DFT results

With DFT-r2SCAN, we obtain for FeCoAl2 (space group Imma) an atomic volume of 12.1 A^3/atom.

Calculations on Mg2Sc2O5 (space group Cmcm, orthorhombic) with r2SCAN+rVV10 yield an atomic volume of 10.3 A^3/atom.

Calculations on Ti2MnCu (space group Fm-3m, cubic) with DFT-r2SCAN yield an atomic volume of 13.6 A^3/atom.

With DFT-r2SCAN, we obtain for Fe6InSn (space group P-6m2, hexagonal) an atomic volume of 14.1 A^3/atom.

With r2SCAN+rVV10, we obtain for CuTiSbS4 (space group C2/m, monoclinic) an atomic volume of 22.6 A^3/atom.

Calculations on Sc2MoO6 (space group P-31m, trigonal) with DFT-r2SCAN yield an atomic volume of 13.3 A^3/atom.

Calculations on Cr4CoAl3 (space group P4/mmm) with DFT-r2SCAN yield an atomic volume of 12.9 A^3/atom.

With DFT-r2SCAN, we obtain for Nb3MnC (space group P4/nmm) an atomic volume of 14.6 A^3/atom.

Calculations on Ni3SnO5 (space group Pca2_1, orthorhombic) with r2SCAN+U+rVV10 yield an atomic volume of 10.1 A^3/atom.

Calculations on Ag2HfIrO5 (space group C2/m, monoclinic) with DFT-r2SCAN yield an atomic volume of 15.6 A^3/atom.

Calculations on LiAlHO (space group P2/m, monoclinic) with r2SCAN+rVV10 yield an atomic volume of 9.2 A^3/atom.

With r2SCAN+rVV10, we obtain for Y2MoO5(O2) (space group Cc) an atomic volume of 12.5 A^3/atom.

With r2SCAN+U, we obtain for In2CrO3 (space group P-3, trigonal) an atomic volume of 14.1 A^3/atom.

With DFT-PBEsol, we obtain for CoNi4PdB2 (space group Pmn2_1, orthorhombic) an atomic volume of 9.6 A^3/atom.

With r2SCAN+U, we obtain for Co2O(PO4) (space group P4122) an atomic volume of 10.9 A^3/atom.

With DFT-r2SCAN, we obtain for BaCaPd2O5 (space group P-1, triclinic) an atomic volume of 15.6 A^3/atom.

Calculations on Au3IrOF4 (space group P-1) with DFT-r2SCAN yield an atomic volume of 15.2 A^3/atom.

With DFT-r2SCAN, we obtain for Co2GeS4 (space group I-4, tetragonal) an atomic volume of 19.8 A^3/atom.

With DFT-r2SCAN, we obtain for MoO (space group P-1, triclinic) an atomic volume of 11.8 A^3/atom.

With DFT-r2SCAN, we obtain for KTiCd5 (space group P-1, triclinic) an atomic volume of 23.4 A^3/atom.

Calculations on Li2CrVO4 (space group I-4m2, tetragonal) with r2SCAN+U yield an atomic volume of 8.6 A^3/atom.

Calculations on LiYVO4 (space group P-42_1m, tetragonal) with r2SCAN+U yield an atomic volume of 11.1 A^3/atom.

Calculations on InVTe3 (space group P2_1/m, monoclinic) with r2SCAN+rVV10 yield an atomic volume of 30.8 A^3/atom.

Calculations on B2O3 (space group P61) with DFT-r2SCAN yield an atomic volume of 7.2 A^3/atom. Measurements on B2O3 (P3121) find a volume of 9.05 Å³/atom (diffraction).

Calculations on Ta2NO7 (space group P-1, triclinic) with r2SCAN+rVV10 yield an atomic volume of 12.4 A^3/atom.

With DFT-r2SCAN, we obtain for Ga2SiO3 (space group P1, triclinic) an atomic volume of 14.4 A^3/atom.

Calculations on Bi2As (space group C2/m, monoclinic) with r2SCAN+rVV10 yield an atomic volume of 30.8 A^3/atom.

With DFT-r2SCAN, we obtain for Mg2PdPt (space group I4/mmm, tetragonal) an atomic volume of 15.5 A^3/atom.

With DFT-r2SCAN, we obtain for SrSnO (space group P4/nmm, tetragonal) an atomic volume of 27.4 A^3/atom.

With DFT-r2SCAN, we obtain for VWSi2 (space group Pm, monoclinic) an atomic volume of 13.7 A^3/atom.

Calculations on SrCu2Sn2Bi4 (space group P4/mmm, tetragonal) with DFT-r2SCAN yield an atomic volume of 28.2 A^3/atom.

With DFT-r2SCAN, we obtain for CuIrO3 (space group P2/m) an atomic volume of 11.2 A^3/atom.